Calculated properties

We ran MACE-MPA-0 (machine-learned potential) on tetragonal ordered Al0.5Ga0.5 (P4/mmm, no. 123) (6 GPa) and found that its volume is 16.1 Å3/atom.
We ran GGA-PBEsol on SnSrHfTiO6 (Pmm2) (remark: doubtful) and found that its electron effective mass is 0.83 m_e.
We ran r2SCAN+D3(BJ) on BiNbSi2 (P63mc) and found that its E_f is 0.70 eV atom⁻¹.
We ran LAK on t-ZrO2 (uniaxial [001] strain of +0.5%) (remark: doubtful) and found that its reciprocal of the direction-averaged inverse hole effective mass is 1.553 m_e.
When orthorhombic GaAl2N3 (Immm, no. 71) (uniaxial [100] strain of -0.8%) is calculated with DFT-LDA, the volume is 8.4 Å3/atom.
When rhombohedral ordered In0.8Ga0.2Bi (R3m, no. 160) is calculated with DFT-LDA (remark: doubtful: it includes the strain energy of another functional's geometry), the E_f is 0.09 eV atom⁻¹.
We ran AM05 on trigonal ordered ScIn0.5Ga0.5S3 (P-3m1, no. 164) and found that its E_f is -1.07 eV atom⁻¹.
We ran PBE+rVV10L on WTiSe2Te2 (P3m1) and found that its E_f is -0.53 eV atom⁻¹.
When CuAl2-type CrSb2 (I4/mcm) (spins alternating (110) planes) is calculated with GGA-PBEsol, the volume is 19.3 Å3/atom. In experiments on CrSb2 (Pnnm), the volume is 22.59 Å³/atom (diffraction).
When trigonal TaCrAlC (P-3m1, no. 164) is calculated with r²SCAN, the density of electronic states g(E) within roughly 0.2 eV on either side of the Fermi level is 0.389 states/eV per atom.
When trigonal Ga3Al2InN3P3 (P31m, no. 157) ((11-20) plane strained biaxially by +3%) is calculated with MS2, the strain energy is 19.75 meV atom⁻¹ and the half-trace of the in-plane stress tensor (compression negative) is 6.313 GPa.
When Ba4As2O (I4/mmm) (on the lattice of Ba4Sb2O) is calculated with HSE06@PBE, the theoretical direct band gap is 1.413 eV.
When orthorhombic ordered GaP0.25As0.75 (Amm2, no. 38) (uniaxial [100] strain of +2.4%) is calculated with SevenNet-l3i5 (machine-learned potential), the volume is 23.2 Å3/atom.
When rhombohedral LaSb5O12 (R-3m, no. 166) is calculated with revPBE, the electron effective mass is 1.10 m_e.
We ran GGA-PBE on tetragonal ordered AgCl0.8Br0.2 (I4/mmm, no. 139) and found that its E_f is -0.50 eV atom⁻¹.
When orthorhombic FePtNi6 (Pmm2, no. 25) (under biaxial strain of -1.5% in the (001) plane, other dimensions fixed) is calculated with GGA-PBEsol, the magnetic moment per atom is 0.88 Bohr magnetons per atom.
We ran GGA-PBE on SiO2 (P6222) (+1.5% uniaxial strain along [1-100]) and found that its volume is 14.1 Å3/atom. Measurements on unstrained SiO2 (P6222) find a volume of 13.23 Å³/atom (diffraction).
When rhombohedral SnGe2Sb2Se6 (R3m, no. 160) is calculated with MACE-MPA-0 (machine-learned potential) (remark: doubtful: it includes the strain energy of another functional's geometry), the E_f is -0.24 eV atom⁻¹.
We ran GGA-PBEsol on trigonal LaIn2N3 (P-3m1, no. 164) and found that its theoretical direct band gap is 0.940 eV.
When tetragonal Cs2FCl (P4/mbm, no. 127) (at the lattice parameters of Cs2FBr) is calculated with rSCAN, the theoretical band-gap energy is 4.97 eV.
When alpha-cristobalite GeO2 is calculated with GGA-PBEsol, the modulus of rigidity (Hill average) is 23.78 GPa, the Hill-averaged Young's modulus is 50.94 GPa, the elastic constant C11 is 45.99 GPa, the elastic constant C12 is 2.95 GPa and the elastic constant C13 is 10.14 GPa. Experimentally, GeO2 (amorphous, vitreous) has a shear modulus of 18.9 GPa (77 K) and a Young's modulus of 43.3 GPa (298 K).
When La3YTi4O12 (Im-3m) is calculated with GGA-PBEsol, the volume is 11.8 Å3/atom.
We ran LAK on rock-salt SrS (Fm-3m, no. 225) and found that its volume is 28.0 Å3/atom. Experiment gives it a volume of 27.26 Å³/atom (diffraction).
We ran DFT-LDA on tetragonal ordered Ga0.75Al0.25 (I4/mmm, no. 139) (4 GPa) and found that its softest optical mode frequency at q = 0 (negative if unstable) is 78.13 cm^-1.